First-principles data

compound & symmetry & case & method & remark & result & measured \\
\hline
RuSb2Te & P2_1/c & temperature: 300, grain: 50 & r2SCAN meta-GGA & - & lattice contribution to the thermal conductivity at 300 K, maximized over direction (Boltzmann equation, r2SCAN functional) 10.90 W/mK; isotropic average of the lattice thermal conductivity tensor at 300 K without isotopic disorder (phonon Boltzmann equation, r2SCAN meta-GGA) 10.61 W/mK; four-phonon scattering fraction for heat-carrying modes at 300 K from the Boltzmann transport equation with r2SCAN 3.0 %; Λ50 at 300 K (phonon BTE, r2SCAN) 164.1 nm; a-axis lattice thermal conductivity at 300 K (r2SCAN, phonon BTE) 10.85 W/mK; lattice contribution to the thermal conductivity along b at 300 K (Boltzmann transport, r2SCAN meta-GGA) 9.86 W/mK & RuSb2Te (alloy, Im-3): thermal conductivity = 2.8 W/(m K) (295 K, less the electrons' part, measured total less Wiedemann-Franz part) \\
Se8S(110) & C2 & - & r²SCAN+rVV10 & - & surface energy 0.18 J m⁻² & - \\
Ga4Zn2Ir4OsRuGe4 & Pnn2 & temperature: 300 & HSE06 hybrid DFT & - & 4ph share of the total scattering rate of heat-carrying phonons at 300 K (HSE06 phonon BTE) 9.0 %; HSE06 BTE mean free path Λ50 at 50% thermal conductivity accumulation at 300 K 30.2 nm & - \\
Cr3Fe2Bi3Pb4O16 & P3m1 & - & r²SCAN+U & - & magnetization M 0.00 μB per atom & - \\
CaPd5 intermetallic & P6/mmm & - & r2SCAN meta-GGA & - & heat of formation -0.37 eV/atom & - \\
ZnRb2GeTe4 & C2/c & - & r²SCAN+rVV10 & - & heat of formation -0.71 eV/atom & - \\
zinc beryllium sulfide Zn3BeS4 & I-42m & - & r2SCAN meta-GGA & - & cell volume per atom 18.1 Å3/atom & - \\
TiNb4O5 & P4/mmm & - & DFT (PBEsol) & - & volumetric mass density 6.90 g/cm^3; energy above the lowest-energy combination of other phases 6 meV atom⁻¹; density of states at the Fermi energy 0.32 per eV per atom & - \\
Si20BC18N & Pmm2 & (100) surface & r2SCAN meta-GGA & may be polar & surface energy 3.09 J m⁻² & - \\
half-Heusler NiZrGe & - & - & DFT (PBEsol) & - & volumetric mass density 7.50 g/cm^3; energy above the lowest-energy combination of other phases 19 meV atom⁻¹ & - \\
magnesium telluride MgTe & R-3m & temperature: 900, bands: hse06, carriers: electrons, doping: 19 & AMSET without the carriers' screening of phonons (r²SCAN's bands fitted to HSE06's, with spin-orbit coupling) & - & μe (AMSET, 900 K) 12 cm2/V·s; μe (AMSET, 900 K, second-best axis) 15 cm2/V·s; polar optical phonon (POP) fraction of intrinsic electron scattering at 900 K 96 %; polar optical phonon scattering rate of electrons in the pure crystal at 900 K 333.8 per ps; AMSET-calculated mobility at 900 K for an electron concentration of 10¹⁹ cm⁻³ 11 cm2/V·s; σ (AMSET, ne = 10¹⁹ cm⁻³, T = 900 K) 18 S/cm & - \\
Co2InP & Pmmn & spin-orbit: if heavy & r2SCAN meta-GGA & - & lowest principal value of ρe-ph at 300 K from r2SCAN with any correction for spin-orbit interaction 9.04 uOhm cm; resistivity along the most resistive direction divided by that along the least resistive (r²SCAN, any spin-orbit correction included) 2.20; phonon-limited resistivity at 77 K from the Ziman formula (r2SCAN, including any spin-orbit correction) 1.83 uOhm cm; temperature coefficient of the phonon-limited resistivity at 300 K (r2SCAN, with any spin-orbit correction) 0.375 % per K; Drude momentum relaxation time of electrons at 300 K in r2SCAN, with any spin-orbit coupling correction included 18.4 fs; unscreened plasma frequency (r2SCAN, spin-orbit corrected where applicable) 4.60 eV & - \\
Nb3TiAg8Sr3O13(010) & C2 & - & r²SCAN+rVV10 & - & surface energy 1.21 J m⁻² & - \\
gallium aluminum fluoride GaAlF6 & R-3 & temperature: 300 & HSE06 hybrid DFT & - & lattice thermal cond. κ_latt ∥ c (T = 300 K, HSE06, Boltzmann eq.) 10.09 W/mK & - \\
YAcO3 & Pnma & - & r2SCAN meta-GGA & - & high-frequency relative permittivity 4.13; lowest optical phonon frequency ω_opt(Γ) 67 cm-1; highest phonon frequency at Γ with the non-analytical term correction 611 cm-1; average frequency of the IR-active modes 113 cm-1 & - \\
wurtzite BeS & - & temperature: 300 & r2SCAN meta-GGA & - & lattice contribution to the thermal conductivity at 300 K, maximized over direction (Boltzmann equation, r2SCAN functional) 121.03 W/mK; isotropic average of the lattice thermal conductivity tensor at 300 K without isotopic disorder (phonon Boltzmann equation, r2SCAN meta-GGA) 128.04 W/mK; four-phonon scattering fraction for heat-carrying modes at 300 K from the Boltzmann transport equation with r2SCAN 4.5 %; Λ50 at 300 K (phonon BTE, r2SCAN) 149.3 nm; a-axis lattice thermal conductivity at 300 K (r2SCAN, phonon BTE) 121.03 W/mK; lattice contribution to the thermal conductivity along b at 300 K (Boltzmann transport, r2SCAN meta-GGA) 121.03 W/mK & - \\